Simulation summary

| Compound | Symmetry | Case | Theory | Remark | Result | lab value |
|---|---|---|---|---|---|---|
| CuInSn | P63mc | - | PET-OMat-S (machine-learned potential) | without LO-TO splitting | highest zone-center phonon frequency 154 cm-1 | - |
| KLi2P | R-3m | - | PBEsol | - | elastic Debye temperature 387.2 K | - |
| Nb2PtAl3 | P3m1 | - | r2SCAN | - | density 7.769 g/cm³; mean distance to the nearest neighbour 2.735 Å; lattice constant a 2.897 Å; lattice constant c 13.58 Å; mean distance from the Nb site to its 12 nearest neighbours 2.940 Å | - |
| Zn2SnSiAs4 | I-42m | (001) biaxial strain, ε∥ = +1.6%, ε⊥ = 0 | PET-OMAD-S (machine-learned potential) | without LO-TO splitting | highest zone-center phonon frequency 378 cm-1 | - |
| YC | Cmcm | - | PBEsol | - | density 5.364 g/cm³; mean distance to the nearest neighbour 2.066 Å; lattice constant a 3.346 Å; lattice constant b 12.82 Å; lattice constant c 2.913 Å; mean distance from the C site to its 2 nearest neighbours 1.640 Å | - |
| MnRuPtAl | F-43m | - | r2SCAN | - | volume 14 Å³/atom | - |
| MgZrIrIn | F-43m | uniaxially strained by +1.5% along [110] | PBEsol | - | calculated band gap 0.7 eV | - |
| GaAl7N4Sb4 | R3m | - | PET-OMAD-S (machine-learned potential) | - | lowest optical phonon at the zone centre (negative if imaginary) -46.18 cm⁻¹ | - |
| ordered BaSe0.5Te0.5 | R-3m | - | r2SCAN | - | shear modulus (Hill average) 20.18 GPa; Young's modulus (Hill average) 50.67 GPa; elastic constant C11 59.91 GPa; elastic constant C12 19.13 GPa; elastic constant C13 25.04 GPa | - |
| VTiCN | P4/nmm | - | PBEsol | - | density of states within about 0.2 eV of the Fermi level 0.514 states/eV per atom; shear modulus (Hill average) 212.7 GPa; Young's modulus (Hill average) 517.9 GPa; elastic constant C11 599.1 GPa; elastic constant C12 215.5 GPa; elastic constant C13 128.2 GPa | - |
| HfRu2Si2 | I4/mmm | - | r2SCAN+rVV10 | - | volume 15 Å³/atom | - |
| Sr2CuO2Cl | R-3m | - | LDA | - | bulk modulus 64 GPa | - |
| Ba3SnS4 | Pmm2 | external pressure of 6 GPa | PET-MAD-S 1.6 (machine-learned potential) | - | volume 27 Å³/atom | - |
| ordered PdAl1.75In0.25 | P-43m | - | TM | - | formation energy -0.4 eV/atom | - |
| Mg2Ga | P4/nmm | - | r2SCAN | - | volume 21 Å³/atom | Mg2Ga (P-62c): volume 20.15 Å³/atom (diffraction) |
| ZnCd4In2S8 | I-4m2 | - | r2SCAN | - | mean electron effective mass 0.18 m_e | - |